Computed values

compound, symmetry, case, functional, remark, result, experiment
rock-salt BaO, "Fm-3m, cubic", -, revPBE+D3, -, electronic permittivity 4.15, electronic permittivity = 3.9 (from n squared)
Heusler Rh2CuSn, Fm-3m, -, AM05, -, lattice constant a 6.118 Å, "a = 6.146 Å (L21 Heusler, powder, 298 K)"
lithium niobium oxide LiNb3O8, "P2_1/c, monoclinic", -, RPBE, -, volume 12.3 Å³ per atom, volume = 11.40 Å³/atom (diffraction)
MnWO4, P2/c, -, HSE, "of the electrons alone, at long wavelengths", refractive index 2.14; birefringence 0.144, "refractive index = 2.22 (huebnerite, at 589 nm), size of the birefringence = 0.13 (hübnerite, single crystal, at 589 nm)"
K2EuSiSe5, P21/c, -, vdW-DF-cx, -, volume 27.7 Å³ per atom, "volume = 28.44 Å³/atom (171 K, diffraction)"
GdCd4O(BO3)3, "Cm, monoclinic", -, vdW-DF-cx, -, magnetic moment 0.39 μB per atom, -
zircon GdVO4, -, -, LDA, in its own antiferromagnetic order, magnetic moment 0.00 μB per atom, -
tetragonal CeC2, -, -, rev-vdW-DF2, -, formation energy -0.22 eV per atom, "formation enthalpy = -0.335 eV/atom (tetragonal, 298 K)"
RbY(TeO3)2, "Pnma, orthorhombic", on the r2SCAN structure, "r²SCAN with independent particles and HSE06's gap, where absorption reaches 1 per μm", -, calculated optical gap 4.63 eV, -
aluminum vanadium sulfide AlV4S8, "F-43m, cubic", -, revPBE+D3, -, lattice constant a 9.447 Å, a = 9.656 Å (X-ray powder diffraction)
LiOH, "P4/nmm, tetragonal", -, r²SCAN0, -, calculated least direct gap 7.18 eV, -
uraninite (UO2), -, -, HSE06+D3, -, volume 13.3 Å³ per atom, volume = 13.63 Å³/atom (diffraction)
EuCdGeSe4, "Ama2, orthorhombic", -, r²SCAN, -, formation energy -1.03 eV per atom, -
calcite-type MnCO3, -, -, r²SCAN, -, spin moment of Mn 4.26 μB, "ordered moment = 5 μB (calcite, for Mn)"
potassium oxide K2O2, "Cmce, orthorhombic", -, BEEF-vdW, -, lattice constant a 6.900 Å; lattice constant b 7.144 Å; lattice constant c 6.583 Å, "a = 6.736, b = 7.001, c = 6.479 Å (diffraction, on the paper's own axes)"
xenotime YbPO4, -, -, B3LYP, -, lattice constant a 6.886 Å; lattice constant c 6.021 Å, "a = 6.816, c = 5.966 Å (tetragonal)"